We ran PBE+D3(BJ) on HP3-SiS₂ and found that its atomic volume is 21 A^3/atom. Experiment gives SiS2 (I-42d) a volume of 21.34 Å³/atom (diffraction).
We ran r2SCAN meta-GGA on SnGeSi₅C₅ in Cm, No. 8 (+2% biaxial strain parallel to (001)) and found that its atomic volume is 17 A^3/atom.